Computed values

According to optB88-vdW, hexagonal ZrRu35 [#187] has an electronic DOS in a window of about ±0.4 eV centered on the Fermi energy of 0.860 states/eV per atom. According to DFT-HSE06, a S-on-O substitution (next to 1 Cu and 2 Ta) in monoclinic CuTaO3 [#12] (8.33% S doping) has a calculated max. energy gap near EF of 2.643 eV and a calculated highest occupied to lowest unoccupied eigenvalue gap of 2.643 eV. Experiment gives undoped CuTaO3 (R-3c) a band gap of 2.23 eV (powder, diffuse reflectance). At the optB86b-vdW level, Cd substituting for Tl in Tl2ZrBr6 [R-3] (1 in 8) shows a M_tot per cell of 0.997 μ_B and a largest on-site spin moment of 0.264 μ_B. At the rev-vdW-DF2 level, a (10-10) surface slab of MgLaPd2Ge2 (about 8 Å thick, orientation given in the ordered crystal's axes, with platinum in place of the outermost palladium) (remark: doubtful) shows a work function Φ of 3.72 eV.